MnFeSb in P-62m, on the lattice of MnFeAs by DFT-r2SCAN → magnetization M 1.52 Bohr magnetons per atom
SnGe2S3 in P3m1 by DFT-PBEsol → calculated minimum direct band gap 0.215 eV
In3Ga2P5 in R3m by DFT-PBEsol → frequency of the lowest Γ-point optical mode (negative values denote imaginary frequencies) 40.85 1/cm
CdZn3Se4 in P3m1, on the lattice of CdZn3S4 by DFT-PBE → average nearest-neighbor distance 2.388 angstrom, Se-site bond length averaged over the 4 nearest neighbours 2.415 angstrom
TlInVO4 in P-3m1 by DFT-r2SCAN → magnetization M 0.00 Bohr magnetons per atom
Sr4ZrO6 in R-3c by DFT-PBEsol → calculated band gap Eg 3.61 eV
Ti3O5 in C2/m, -0.5% biaxial strain in the (100) plane by DFT-PBEsol → energy difference ΔE with respect to the unstrained lattice 0.739 meV/atom, average in-plane stress (tensile positive) -1.824 GPa
CaVMn2O7 in Pmmn by DFT-r2SCAN → magnetization M 0.64 Bohr magnetons per atom
B2NSb in P3m1 by LAK → density of states within about 0.4 eV of the Fermi energy 0.207 states/eV per atom
paraelectric LiNbO3 in R-3c, +3% uniaxial strain along [1-100], other dimensions held by HSE06@PBE → calculated minimum direct band gap 4.491 eV; vs experiment: unstrained LiNbO3 (R3c): smallest direct gap 4.12 eV (optical absorption)
SnPb4SSe4 in I4mm by rev-vdW-DF2 → average volume per atom 28.4 Å³ per atom
O3-type NaCrS2 by MACE-MPA-0 (machine-learned potential) → average volume per atom 18.2 Å³ per atom; vs experiment: volume 17.67 Å³/atom (4 K, diffraction)
SrCaSTe in R3m by HSE06@PBE → calculated band gap Eg 2.43 eV
MgZnO2 in R3m by r2SCAN+rVV10 → average volume per atom 11.7 Å³ per atom
ReO3-type WO3 by DFT-PBE (remark: without LO-TO splitting) → highest Γ-point phonon frequency 549 1/cm
AuPb4 in Ccce, +3% shear strain between [100] and [001] by DFT-PBEsol → average nearest-neighbor distance 2.932 angstrom, shortest Pb nearest-neighbour distance 2.919 angstrom, maximum distance from Pb to its first-shell neighbors 3.018 angstrom
In3AlP4 in Cm by CHGNet 0.3.0 (machine-learned potential) → average volume per atom 24.5 Å³ per atom
CdBe4STe4 in Imm2 by HSE06@PBE → calculated minimum direct band gap 3.103 eV
In4GaAs5 in R3m by PET-MAD-S 1.6 (machine-learned potential) → formation energy from the elements -0.38 eV atom⁻¹
Bi2Sb2Se3STe2 in Pm, +0.75% shear strain between [100] and [010] by PET-OMAD-S+D3(BJ) (machine-learned potential) → energy difference ΔE with respect to the unstrained lattice 0.113 meV/atom, shear stress component 0.190 GPa
Be2Zn3S4Se in R3m by PET-MAD-S 1.6+D3(BJ) (machine-learned potential) → average volume per atom 17.8 Å³ per atom
NaPF4 in Cmcm by SevenNet-0+D3(BJ) (machine-learned potential) (remark: without LO-TO splitting) → highest Γ-point phonon frequency 680 1/cm
CsPbICl2 in P4/mmm by DFT-PBEsol → calculated band gap Eg 1.34 eV
AuFeV2O7 in C2, +0.5% biaxial strain in the (001) plane by DFT-PBE → maximum distance from V to its first-shell neighbors 1.806 angstrom, strain perpendicular to the (001) plane -0.397 %
Ag7Cd in Cmmm, +1% biaxial strain in the (010) plane by DFT (LDA) → density of states within about 0.2 eV of the Fermi energy 0.249 states/eV per atom, average in-plane stress (tensile positive) 0.940 GPa
K2Pb2PSb in P3m1, on the lattice of K2Sn2PSb by PET-MAD-S 1.6 (machine-learned potential) → bulk modulus K 30 GPa
Be4Se3S in P-43m, -3% biaxial strain in the (111) plane, other dimensions held by GW (G₀W₀@PBE) → calculated band gap Eg 3.41 eV
ScTlS2 in P63/mmc by PET-OMat-S (machine-learned potential) → average volume per atom 23.5 Å³ per atom
Cs2SnPbCl3Br3 in Pm, at 1.5 GPa by DFT (LDA) → average volume per atom 32.0 Å³ per atom
RbKMg2F6 in Fm-3m by rSCAN → calculated band gap Eg 8.26 eV
HfZr in P-6m2, +3% biaxial strain in the (0001) plane, other dimensions held by DFT-PBE → frequency of the lowest Γ-point optical mode (negative values denote imaginary frequencies) 82.56 1/cm
KNbO3 in Amm2, -1% uniaxial strain along [100] by PET-OMAD-S+D3(BJ) (machine-learned potential) → energy difference ΔE with respect to the unstrained lattice 1.338 meV/atom, σ (uniaxial, tension positive) -3.283 GPa